First-principles data

[DFT-PBEsol] CdZnO2 in P3m1, #156: relative energy ΔE vs. Cm (form 1) = 15.96 meV atom⁻¹
[SCAN] GaAlAsSb in P3m1, #156: hole eff. mass (directional harmonic avg.) = 0.154 m_0
[DFT-PBE] Pb2ZrHfO6 in Pmm2, #25, +0.8% uniaxial strain along [001]: a-axis length = 4.146 Å, unit cell dimension b = 8.296 Å, c-axis lattice parameter = 4.299 Å, density ρ = 8.760 g/cm3, average nearest-neighbor distance ⟨d_NN⟩ = 2.147 Å, minimum first-shell distance around O = 1.982 Å
[SCAN] Ga2SeS, isolated sheet: softest optical mode frequency at q = 0 (negative if unstable) = 65.61 cm⁻¹
[SevenNet-l3i5 (machine-learned potential)] In4PAs2Sb in R3m, #160: volume = 30 Å³ per atom
[optB88-vdW] FePd4 in R-3m, #166: density of states within about 0.2 eV of the Fermi energy = 1.182 states/eV per atom, electron spin polarization in an energy window around E_F = -23.65 %, maximum atom-resolved spin moment = 3.024 Bohr magnetons
[PBE+D3(BJ)] AuSbPI in Pmc21, at 4 GPa: density of states within about 0.2 eV of the Fermi energy = 0.448 states/eV per atom
[DFT-PBEsol] aluminum orthoniobate in P-4m2, #115, on the lattice of ScNbO4 (remark: doubtful): electron band mass = 0.67 m_0
[DFT-PBE] α-nickel sulphide, started as P63/mmc: volume = 13 Å³ per atom; vs experiment: volume = 13.71 Å³/atom (300 K, diffraction)
[DFT-PBEsol] Al3As2Sb in Imm2, #44, +2.4% uniaxial strain along [100]: softest optical mode frequency at q = 0 (negative if unstable) = 73.13 cm⁻¹
[DFT-PBE] LaYAl2O6 in P4/mmm, #123: a-axis length = 5.333 Å, c-axis lattice parameter = 3.761 Å, density ρ = 5.864 g/cm3, average nearest-neighbor distance ⟨d_NN⟩ = 2.037 Å, minimum first-shell distance around La = 2.666 Å, longest La–neighbour distance in the first coordination sphere = 2.688 Å
[DFT-PBE] magnetite (Fe3O4) in Fd-3m: magnetic moment = 0.6 Bohr magnetons per atom; vs experiment: saturation moment per atom = 0.57 μB (magnetite, approximate value)
[PBE+D3(BJ)] GaB3N2P2 in Cm, +2% biaxial strain in the (001) plane: computed band-gap energy = 0.0 eV
[WC] chalcopyrite silver gallium ditelluride: volume = 30 Å³ per atom; vs experiment: volume = 29.51 Å³/atom (diffraction)
[DFT-PBEsol] VNbO4 in I-4m2, #119, spins alternating (110) planes: maximum atom-resolved spin moment = 1.361 Bohr magnetons, energy difference E − E_FM (reference initialized as FM) = 127.1 meV per V atom
[SevenNet-0 (machine-learned potential)] HfCo2PdSi4 in Pm, #6, -2.25% biaxial strain in the (010) plane: volume = 14 Å³ per atom
[LAK] TaVS5 in I4mm, #107: density of states within about 0.2 eV of the Fermi energy = 0.554 states/eV per atom
[SevenNet-0 (machine-learned potential)] Mg4SSe3 in Pm, #6: volume = 26 Å³ per atom
[HSE06@PBE] Ge5SiN8 in R-3m, #166: computed smallest direct gap = 3.255 eV
[DFT-PBEsol] VAl in P-6m2, +4.5% biaxial strain in the (0001) plane, other dimensions held: density of states within about 0.2 eV of the Fermi energy = 0.775 states/eV per atom, average Fermi velocity = 3.439 10⁵ m/s, E_strain = 58.31 meV atom⁻¹, ⟨σ_∥⟩ (tension positive) = 13.34 GPa
[DFT-r2SCAN] Ta2NbW2C5 in C2/m, #12, -0.75% uniaxial strain along [001]: longest W–neighbour distance in the first coordination sphere = 2.322 Å, mean transverse normal strain = 0.224 %
[DFT-PBEsol] GeTi3O8 in Pmmm, #47: volume = 10 Å³ per atom
[DFT-PBEsol] BaGa2ZrO6 in R32: hole eff. mass (directional harmonic avg.) = 1.282 m_0
[DFT (LDA)] Pb2Si6C5Ge3 in P3m1, #156 (remark: doubtful: it includes the strain energy of another functional's geometry): ΔE_f = 0.4 eV atom⁻¹
[DFT-PBEsol] ScGaAl2N4 in Pm, #6: static ε_r = 11
[DFT-PBE] SnGe3 in Cmcm, #63: volume = 27 Å³ per atom
[DFT-HSE06] Ge3Si in P-3m1, #164, +1.6% uniaxial strain along [0001], other dimensions held: computed smallest direct gap = 0.877 eV
[DFT-PBEsol] Ta2Co in I4/mcm, #140: a-axis length = 6.058 Å, c-axis lattice parameter = 4.920 Å, density ρ = 15.48 g/cm3, average nearest-neighbor distance ⟨d_NN⟩ = 2.543 Å; vs experiment: a = 6.116, c = 4.969 Å (diffraction)
[PET-MAD-S 1.6 (machine-learned potential)] GeSi5 in P3m1, #156: C44 = 47.96 GPa
[DFT-PBE] Mg2SiSe6S, sheet, -0.75% biaxial strain in its plane (remark: doubtful: the cells may differ in a second way, such as a distortion that only some of them made, so their differences needn't come from the stated change): ionization potential = 5.9 eV
[PET-OMAD-S (machine-learned potential)] Mg3Al2N4 in C2/c, +1.2% uniaxial strain along [100]: volume = 11 Å³ per atom
[DFT (LDA)] Mo2PtCo in P3m1: magnetic moment = 0.2 Bohr magnetons per atom